Computed values

PBE+D3 run on Hg1 Se1 Te1 Zn1 [#25], -0.5% equibiaxial strain in (100) finished: volume per atom = 28 Å^3/atom
PBEsol run on In1 Te5 Tl1 [#82], 100% unlike-species pairs, I-4 ordering finished: volume per atom = 33 Å^3/atom
r2SCAN run on O5 Sn1 W1 [#8], under an applied pressure of 2.5 GPa finished: volume per atom = 13 Å^3/atom
CHGNet 0.3.0 (machine-learned potential) run on Cd1 Nb1 O7 V1 Zn1 [#1], -1% equibiaxial strain in (001) finished: volume per atom = 15 Å^3/atom
PET-OMAD-S (machine-learned potential) run on Hf1 O6 Pb2 Sn1 [#25], -0.8% uniaxial deformation along [100] finished: volume per atom = 14 Å^3/atom
PBE run on C1 N1 Ti2 [#166] finished: volume per atom = 10 Å^3/atom
LDA run on MgAgCd2 [Fm-3m] finished: volume per atom = 18 Å^3/atom
EAM (force field) run on Fe1 Ni6 Pt1 [#123], +0.75% uniaxial deformation along [001] finished: volume per atom = 11 Å^3/atom
PBE+D3(BJ) run on β-NaS [P63/mmc], +0.5% uniaxial strain along [0001] finished: volume per atom = 21 Å^3/atom; vs observed: unstrained NaS (R-3m): volume 26.23 Å³/atom (diffraction)
PET-MAD-S 1.6+D3(BJ) (machine-learned potential) run on C10 Ge1 Si8 Sn1 [#6] finished: volume per atom = 11 Å^3/atom
MACE-MPA-0 (machine-learned potential) run on NiPb3P4 [I-42m] finished: volume per atom = 26 Å^3/atom
PET-MAD-S 1.6 (machine-learned potential) run on Ag1 La1 Nb2 O7 [#119], under an applied pressure of 10 GPa finished: volume per atom = 14 Å^3/atom; vs observed: Ag1 La1 Nb2 O7 (I41/acd) at ambient pressure: volume 14.63 Å³/atom (diffraction)
rigid-ion Morse (force field) run on Al2O3 (aluminum oxide) [#33] finished: volume per atom = 9 Å^3/atom; vs observed: volume 8.97 Å³/atom (diffraction)
TPSS run on NbZr2N3 [P-3m1] finished: volume per atom = 12 Å^3/atom
PBE+U run on PbFeCr4O8 [I-4m2] finished: volume per atom = 12 Å^3/atom
PET-OMat-S (machine-learned potential) run on Cs (cesium) [#229] finished: volume per atom = 115 Å^3/atom; vs observed: volume 111.66 Å³/atom (78 K, diffraction)
PBE run on C1 Mo1 Ti1 [#156] finished: volume per atom = 13 Å^3/atom
PET-MAD-S 1.6 (machine-learned potential) run on La1 Nb1 Se4 [#115], under an applied pressure of 1.5 GPa finished: volume per atom = 25 Å^3/atom
optB86b-vdW run on Na2 Pb1 Sn1 [#194] finished: volume per atom = 31 Å^3/atom
LDA run on PtS2 (platinum disulfide) [#164] finished: volume per atom = 17 Å^3/atom; vs observed: volume 18.26 Å³/atom (diffraction)
PBE+D3(BJ) run on ordered GaSe0.625S0.375 [#6] finished: volume per atom = 23 Å^3/atom
MACE-MPA-0 (machine-learned potential) run on Ce3 Ga1 [#221], under an applied pressure of 1 GPa finished: volume per atom = 25 Å^3/atom
PBE run on TiNbN2 [I41/amd] finished: volume per atom = 10 Å^3/atom
PBE run on HfRuSi4 [Amm2], at 4 GPa finished: volume per atom = 14 Å^3/atom